First-principles data

Formula & Symmetry & Theory & Volume [Å³ per atom] & observed \\
\hline
Hf$_{12}$N$_{13}$ & P31m, No. 157 & r²SCAN & 12.0 & - \\
Ba$_2$NiPtO$_6$ & P$\bar{3}$, No. 147 & r2SCAN+U & 14.4 & - \\
Au$_3$ScO$_6$ & R$\bar{3}$m, No. 166 & HSE & 17.9 & - \\
Ni$_2$Te$_3$Se & P6$_3$mc, No. 186 & r2SCAN+rVV10 & 21.6 & - \\
stannous selenide & Cmc2$_1$, No. 36 & HSE06+D3 & 25.2 & SnSe (Fm-3m): volume 27.27 Å³/atom (diffraction) \\
Li$_2$Ca$_2$Sn$_2$Te$_5$ & P$\bar{3}$m1, No. 164 & r²SCAN & 30.0 & - \\
CsAlSi$_4$Te$_{10}$ & I$\bar{4}$, No. 82 & r²SCAN & 46.5 & - \\
Sr$_7$Mg$_2$Sb$_2$Te$_6$ & P$\bar{3}$m1, No. 164 & r2SCAN+rVV10 & 35.4 & - \\
Mn$_7$O$_8$ & Fm$\bar{3}$m, No. 225 & r2SCAN+U & 11.3 & - \\
In$_7$GaS$_8$ & Pm, No. 6 & r2SCAN+rVV10 & 23.4 & - \\
Sc3NiPt2 & P-3m1 & r²SCAN & 17.1 & - \\
Ba$_3$MgAu$_5$ & P6$_3$/mcm, No. 193 & r²SCAN & 28.5 & - \\